Nb2TiMoSe8 in Pmm2
functional: r²SCAN+D3(BJ)
mean atomic volume: 22 Å3/atom

Pb3MgHg2Te6 in Cmmm, at 4 GPa
functional: r2SCAN
d_max from Te to its first coordination shell: 3.167 angstrom
change in cell volume: -7.346 %

Li2Ni3As in R-3m
functional: r2SCAN
mean atomic volume: 13 Å3/atom

Na3LiGa4C4 in P-6m2
functional: PET-OMAD-S (machine-learned potential)
remark: without LO-TO splitting
highest phonon wavenumber at q = 0 (without LO–TO splitting): 726 1/cm

In3AlSb2As2 in P3m1
functional: r2SCAN
C44: 21.60 GPa
ν_VRH: 0.285
HV (empirical estimate): 3.954 GPa
aggregate compressional wave velocity VP: 4.082 km s⁻¹
polycrystalline shear wave velocity: 2.237 km s⁻¹
Debye temperature (elastic): 238.1 K

Co2Ru4Ni6Cu3 in C2/m, -1.5% uniaxial strain along [010]
functional: PBEsol
lattice parameter along the a axis: 4.445 angstrom
lattice parameter b: 7.552 angstrom
c: 10.18 angstrom
calculated density: 10.36 g/cc
average nearest-neighbour interatomic distance: 2.490 angstrom
shortest Co nearest-neighbour distance: 2.496 angstrom

thortveitite (Sc2Si2O7) in C2/m, at 10 GPa
functional: PBEsol
mean atomic volume: 11 Å3/atom
lab value: Sc2Si2O7 (C2/m) at ambient pressure: volume 11.47 Å³/atom (diffraction)

Mg2PbSnTe4 in P2/m
functional: TASK
remark: doubtful
CBM effective mass: 0.23 mₑ

wurtzite-stannite Cu2ZnGeS4 in Pmn21, +1.6% uniaxial strain along [010]
functional: r2SCAN
theoretical minimum vertical band gap: 0.906 eV
lab value: unstrained Cu2ZnGeS4 (Pmn21): smallest direct gap 2.38 eV (300 K, electrolyte electroreflectance)

In4GaAs3Sb2 in Imm2, +1.5% biaxial strain in the (010) plane
functional: PET-OMat-S (machine-learned potential)
elastic strain energy: 3.201 meV per atom
mean in-plane stress (negative in compression): 1.338 GPa

NbIrSi in Pnma
functional: MS1
mean atomic volume: 15 Å3/atom
lab value: volume 14.76 Å³/atom (diffraction)

ZrTiVS6 in Cm
functional: SevenNet-0 (machine-learned potential)
remark: doubtful: it includes the strain energy of another functional's geometry
enthalpy of formation: -1.2 eV per atom

C14H12N2O4 in P-1, -0.8% biaxial strain in the (001) plane
functional: r²SCAN+rVV10
directional harmonic mean hole mass ⟨1/mh*⟩⁻¹: 3.500 mₑ
elastic strain energy: 0.037 meV per atom
mean in-plane stress (negative in compression): -0.098 GPa

Ag2HgGeO4 in Ama2
functional: PBEsol
maximum phonon frequency at Γ (simulation cell): 705.1 1/cm
configurational energy (Fmm2 ordering taken as zero): 6.137 meV per atom

Sr4Al2C in I41/amd
functional: SevenNet-l3i5 (machine-learned potential)
bulk modulus B0: 34 GPa

Ag3SiTe4 in Pmn21
functional: mBEEF
theoretical energy band gap: 0.0 eV

Pb6S2SeTe3 in C2/m, +1.5% biaxial strain in the (001) plane, other dimensions held
functional: r2SCAN
onset of the high-absorption region (α ≥ 10/μm): 1.657 eV
R(589 nm): 56.49 %
n at 589 nm: 6.424
k at 589 nm: 1.986
n at 193 nm: 0.871
k at 193 nm: 1.268

La2SbSe in Fd-3m, +2.4% biaxial strain in the (001) plane, other dimensions held
functional: r2SCAN
D(E) averaged from about 0.4 eV below to about 0.4 eV above EF: 0.479 states/eV per atom
elastic strain energy: 17.44 meV per atom
mean in-plane stress (negative in compression): 3.440 GPa

PdPt4 in C2/m, -0.5% uniaxial strain along [010]
functional: SevenNet-l3i5 (machine-learned potential)
mean atomic volume: 16 Å3/atom

NiAs-type IrSn, -1.5% biaxial strain in the (11-20) plane
functional: r2SCAN
D(E) averaged from about 0.2 eV below to about 0.2 eV above EF: 0.386 states/eV per atom
mean Fermi velocity ⟨vF⟩: 7.981 10⁵ m/s
elastic strain energy: 7.228 meV per atom
mean in-plane stress (negative in compression): -3.721 GPa

CoRh6Ag in P4/mmm
functional: PET-OMat-S (machine-learned potential)
remark: not the ground state
enthalpy of formation: 0.2 eV per atom

L12 CrPt3 in Pm-3m, -1.5% biaxial strain in the (110) plane
functional: CHGNet 0.3.0 (machine-learned potential)
elastic strain energy: 3.513 meV per atom
mean in-plane stress (negative in compression): -2.419 GPa

Cd5MgS3Te3 in Cm
functional: PBEsol
enthalpy of formation: -0.6 eV per atom

TaNb2VN4 in Pmm2, at 3 GPa
functional: PBEsol
remark: without LO-TO splitting
highest phonon wavenumber at q = 0 (without LO–TO splitting): 670 1/cm